First-principles data

crystal & symmetry & system & functional & result & measured \\
\hline
ordered InGa0.5Al0.5O3 & #146 & at 4 GPa & DFT (PBEsol) & unit cell dimension a 5.148 angstrom; c 13.93 angstrom; volumetric mass density 6.581 g/cm3; nearest-neighbor distance averaged over all atoms 1.950 angstrom; smallest first-neighbour distance of indium 2.089 angstrom; first-shell In bond distance (max.) 2.280 angstrom & - \\
La4CuVO8 & Cmmm & - & PBE+U & unit cell dimension a 5.543 angstrom; b-axis lattice constant 12.72 angstrom; c 5.608 angstrom & - \\
Al1 O4 Ta1 & #115 & at 4.5 GPa & DFT (PBEsol) & unit cell dimension a 3.369 angstrom; c 5.051 angstrom; volumetric mass density 7.878 g/cm3; nearest-neighbor distance averaged over all atoms 1.905 angstrom; smallest first-neighbour distance of oxygen 1.902 angstrom; first-shell O bond distance (max.) 1.907 angstrom & Al1 O4 Ta1 (alumotantite, Pbcn) at ambient pressure: density = 7.47 g/cm³ \\
Hf1 Ni1 Si4 & #13 & - & DFT (PBEsol) & unit cell dimension a 5.734 angstrom; b-axis lattice constant 4.883 angstrom; c 6.291 angstrom; volumetric mass density 6.617 g/cm3; nearest-neighbor distance averaged over all atoms 2.371 angstrom; ∠(a, c) of the conventional cell 95.21 degrees & - \\
Mo1 O5 V1 & #85 & +2.4% biaxial strain in the (001) plane & rev-vdW-DF2 & unit cell dimension a 6.752 angstrom; c 4.174 angstrom; volumetric mass density 3.960 g/cm3; nearest-neighbor distance averaged over all atoms 1.738 angstrom; smallest first-neighbour distance of vanadium 1.622 angstrom; first-shell V bond distance (max.) 1.622 angstrom & unstrained Mo1 O5 V1 (P4/n): a = 6.608 Å \\
ordered ZnS0.75Se0.25 & #6 & - & DFT (PBEsol) & unit cell dimension a 6.292 angstrom; b-axis lattice constant 3.831 angstrom; c 6.640 angstrom; volumetric mass density 4.531 g/cm3; nearest-neighbor distance averaged over all atoms 2.332 angstrom; ∠(a, c) of the conventional cell 90.02 degrees & - \\
Ba3 Hf1 O9 Ti2 & #123 & - & DFT (PBE) & unit cell dimension a 4.095 angstrom; c 12.19 angstrom; volumetric mass density 6.746 g/cm3; nearest-neighbor distance averaged over all atoms 2.182 angstrom; smallest first-neighbour distance of hafnium 2.047 angstrom; first-shell Hf bond distance (max.) 2.133 angstrom & - \\
B2 C3 O3 Zn6 & #25 & - & DFT (PBE) & unit cell dimension a 3.049 angstrom; b-axis lattice constant 6.515 angstrom; c 8.348 angstrom; volumetric mass density 4.986 g/cm3; nearest-neighbor distance averaged over all atoms 1.759 angstrom; smallest first-neighbour distance of carbon 1.424 angstrom & - \\